| compound | symmetry | case | method | remark | result | experiment |
|---|---|---|---|---|---|---|
| AlTaSe4 | P-6m2, #187 | P = 1 GPa | optB88-vdW | - | volume 22 Å³/atom | - |
| MnCoNi6 | P4/mmm, #123 | - | PBE | - | magnetic moment 1.1 μB/atom | - |
| hexagonal zinc selenide | - | +2% (0001) biaxial strain | PBEsol | - | energy relative to the unstrained cell 6.406 meV/atom; mean in-plane stress, positive in tension 2.476 GPa | - |
| RuCoSi2Sb2 | R3m, #160 | +0.5% (0001) biaxial strain | PBEsol | - | lattice constant a 4.180 Å; lattice constant c 20.41 Å; density 7.412 g/cm³; mean distance to the nearest neighbour 2.523 Å; shortest distance from Co to its first shell of neighbours 2.491 Å; longest distance from Co to its first shell of neighbours 2.555 Å | - |
| MgZn6O7 | Cm, #8 | - | PBE | - | electron effective mass 0.17 m_e | - |
| Pb2CGe | P3m1, #156 | - | PBEsol | - | density 8.439 g/cm³; mean distance to the nearest neighbour 2.445 Å; lattice constant a 4.038 Å; lattice constant c 13.90 Å; mean distance from the Pb site to its first shell of neighbours 2.479 Å | - |
| HfTa3C4 | Pm-3m, #221 | - | r2SCAN | without LO-TO splitting | highest zone-center phonon 656 cm-1 | - |
| Ru5Co4Ni | P4/mmm, #123 | - | MACE-MPA-0 (machine-learned potential) | - | elastic constant C11 198.9 GPa; elastic constant C12 301.1 GPa; elastic constant C13 246.5 GPa; elastic constant C33 309.5 GPa; elastic constant C44 168.9 GPa | - |
| CoNi2 | Fm-3m | - | SevenNet-0 (machine-learned potential) | - | elastic constant C11 143.5 GPa; elastic constant C12 144.2 GPa; elastic constant C44 13.74 GPa | - |
| half-Heusler TiNiGe | - | - | PBEsol | - | elastic constant C44 100.5 GPa; Poisson's ratio (Hill average) 0.264; longitudinal speed of sound in a polycrystal 6.466 km/s; transverse speed of sound in a polycrystal 3.663 km/s; elastic Debye temperature 496.2 K | - |
| 3C-silicon carbide | - | - | LDA | doubtful: it includes the strain energy of another functional's geometry | energy relative to the P-6m2 structure -570.3 meV/atom | - |
| PbRuO3 | Imma, #74 | - | PBEsol | - | density 9.801 g/cm³; mean distance to the nearest neighbour 2.090 Å; lattice constant a 5.543 Å; lattice constant b 7.726 Å; lattice constant c 5.638 Å; mean distance from the Pb site to its 5 nearest neighbours 2.496 Å | a = 5.57, b = 7.745, c = 5.662 Å (25 K, synchrotron X-ray and neutron powder diffraction, on the paper's own axes) |
| Sr2NH (strontium nitride hydride) | R-3m, #166 | - | PBE | - | calculated band gap 1.8 eV | - |
| TaMo3S4Se4 | P3m1, #156 | - | GFN1-xTB (tight binding) | doubtful: it relaxed to a cell whose proportions differ from the given one's by over 8% | density of states within about 0.4 eV of the Fermi level 0.270 states/eV per atom | - |
| TiNiAl | Amm2, #38 | - | SCAN | - | calculated band gap 0.0 eV | - |
| KNiSi2O6 | C2/c | - | r2SCAN | - | magnetic moment 0.2 μB/atom | - |
| WSeS (tungsten sulfoselenide) | P-3m1, #164 | uniaxial strain ε = +1.2% along [1-100] | PET-OMat-S+D3(BJ) (machine-learned potential) | - | volume 19 Å³/atom | - |
| BiSbAs2O8 | Pm | - | rVV10 | - | lattice constant a 4.823 Å; lattice constant b 7.245 Å; lattice constant c 5.210 Å; density 5.584 g/cm³; mean distance to the nearest neighbour 1.792 Å; β of the conventional cell 96.26 ° | - |
| HfZrNb2O8 | Pm, #6 | - | PBEsol | - | mean distance from the Nb site to its 5 nearest neighbours 2.077 Å | - |
| TiHfGe2Si2 | C2, #5 | - | SevenNet-l3i5 (machine-learned potential) | - | lowest optical phonon at the zone centre (negative if imaginary) 99.24 cm⁻¹ | - |
| ZnTe (zinc telluride) | F-43m, #216 | - | PBEsol+U | - | shear modulus (Hill average) 24.42 GPa; Young's modulus (Hill average) 63.13 GPa; elastic constant C11 71.85 GPa; elastic constant C12 40.07 GPa; elastic constant C44 32.58 GPa | shear modulus 23.5 GPa, Young's modulus 61.3 GPa (bulk sample, nanoindentation), C11 71.34 GPa (cubic, single crystal, 298 K), C12 40.8 GPa (zincblende, 298 K), C44 31.2 GPa (cubic) |
| WS2 (tungsten disulfide) | - | 2D sheet | rev-vdW-DF2 | - | electron effective mass 0.31 m_e | - |
| Pt4Zn3Ge3 | P2/m, #10 | - | LDA | doubtful: it includes the strain energy of another functional's geometry | formation energy -0.4 eV/atom | - |
| W3Mn | R-3m, #166 | - | PET-OMat-S (machine-learned potential) | - | volume 15 Å³/atom | - |
| CaF2-type nickel disilicide | - | uniaxial strain ε = -1% along [111] | GFN1-xTB (tight binding) | - | lowest optical phonon at the zone centre (negative if imaginary) 175.1 cm⁻¹ | - |
| Ba2BiNbO6 | P4/mmm, #123 | P = 6 GPa | rSCAN | doubtful | density of states within about 0.2 eV of the Fermi level 0.129 states/eV per atom | - |
| MoNbN2 | P-6m2, #187 | - | LDA | doubtful: it includes the strain energy of another functional's geometry | formation energy -1.0 eV/atom | - |
| HfSiO4 (hafnium silicate) | I-4m2, #119 | - | PBE | - | lowest optical phonon at the zone centre (negative if imaginary) 115.8 cm⁻¹; mean electronic relative permittivity 3.863 | HfSiO4 (phase not stated): electronic permittivity 3.8 |
| CaHgGeSb2 | P-6m2, #187 | -0.8% (0001) biaxial strain | PBEsol | - | density of states within about 0.2 eV of the Fermi level 0.580 states/eV per atom | - |
| Ti4CN3 | C2/m, #12 | uniaxial strain ε = +1.6% along [100] | LDA | - | volume 9 Å³/atom | - |
| Cu2ZnZrS4 | I-42m, #121 | - | PBEsol | - | calculated smallest direct gap 1.050 eV | - |
| RbV4O10 | C2/m, #12 | - | r2SCAN | - | largest spin moment on one atom 0.430 μB | - |